Calculated properties

Within r2SCAN, Mn2IrAl (space group F-43m) is found to have a calculated band gap E_g of 0.0 eV.
Within r2SCAN+rVV10, Al2 Ga1 Te3 (space group C2/m, #12) is found to have a calculated band gap E_g of 1.6 eV.
Sb6STe8 (space group Cm) was studied in rVV10, where its calculated band gap E_g equals 0.2 eV.
Within HSE06, C1 Mg1 Ti2(11-20) surface (space group R-3m, #166) (film thickness 7.7 Å) is found to have a calculated band gap E_g of 0.0 eV.
Bi2 O7 Si2(110) surface (space group C2/m, #12) (film thickness 5.6 Å) was studied in SG4, where its calculated band gap E_g equals 2.7 eV.
Pd1 Sc1 Si1 (space group P-6m2, #187) was studied in r2SCAN-L, where its calculated band gap E_g equals 0.0 eV. In experiments on Pd1 Sc1 Si1 (Pnma), the band gap is 0 eV (a metal, no gap).
Within PBEsol, Mo1 Ni2 Ru3(010) surface (space group Amm2, #38) (film thickness 6.7 Å) is found to have a calculated band gap E_g of 0.0 eV.
Nb1 Si1(001) surface (space group P213, #198) (film thickness 10.0 Å) was studied in HSE12s+SOC, where its calculated band gap E_g equals 0.0 eV.